First-principles data

With rev-vdW-DF2, we obtain for Zr4Se3Te5 (space group Cm) a volume of 28.8 Å³/atom.
When BiFO (P4/nmm) is measured, the volume is 14.66 Å³/atom (diffraction). With PBEsol, we obtain for BiFO (space group R-3m, No. 166) a volume of 15.3 Å³/atom.
With r2SCAN, we obtain for CaFeOSe (space group P2<sub>1</sub>, No. 4) a volume of 18.9 Å³/atom.
Calculations on AuCa<sub>6</sub>Pt<sub>2</sub> (space group P-31m, No. 162) with PET-OMat-S (machine-learned potential) yield a volume of 32.9 Å³/atom.
Calculations on stannite Ag2ZnSiSe4 (space group I-42m) (-0.5% biaxial strain in the (001) plane) with r2SCAN yield a volume of 24.0 Å³/atom.
As measured, PbSnO3 (Fd-3m) at ambient pressure has a volume of 15.39 Å³/atom (diffraction). With PBEsol, we obtain for PbSnO3 (space group Fd-3m) (at 6 GPa) a volume of 14.3 Å³/atom.
Calculations on AgBr<sub>4</sub>CuZn (space group P1, No. 1) (P1-ordered, unlike-pair fraction 67%) with r2SCAN yield a volume of 27.6 Å³/atom.
With r2SCAN, we obtain for BaGe<sub>2</sub>PdRh (space group F222, No. 22) (at a pressure of 0.5 GPa) a volume of 21.8 Å³/atom.
Calculations on Ca<sub>2</sub>GeS<sub>4</sub> (space group P2<sub>1</sub>/m, No. 11) with HSE06 yield a volume of 23.1 Å³/atom.
As measured, unstrained PtTi (Pm-3m) has a volume of 16.26 Å³/atom (diffraction). With r2SCAN, we obtain for alpha-PtTi (uniaxial [010] strain of +1.5%) a volume of 15.6 Å³/atom.
Calculations on ordered InP<sub>0.25</sub>As<sub>0.25</sub>Sb<sub>0.5</sub> (space group Aem2, No. 39) (at a pressure of 1.5 GPa) with PBEsol yield a volume of 29.7 Å³/atom.
With BEEF-vdW, we obtain for Al<sub>6</sub>Ti (space group C2/m, No. 12) a volume of 16.4 Å³/atom.
In experiments on BCr (Cmcm), the volume is 8.55 Å³/atom (diffraction). With PBEsol, we obtain for tetragonal BCr a volume of 8.1 Å³/atom.
With PBEsol, we obtain for ordered Zn<sub>0.5</sub>Cd<sub>0.5</sub>S<sub>0.75</sub>Se<sub>0.25</sub> (space group Pmm2, No. 25) a volume of 22.7 Å³/atom.
Experimentally, unstrained InP (F-43m) has a volume of 25.03 Å³/atom (diffraction). Calculations on rock-salt InP (space group Fm-3m) (+2.4% uniaxial strain along [110]) with GFN1-xTB (tight binding) yield a volume of 20.2 Å³/atom.
Calculations on Cr3GaC2 (space group P63/mmc) with GAM yield a volume of 10.6 Å³/atom.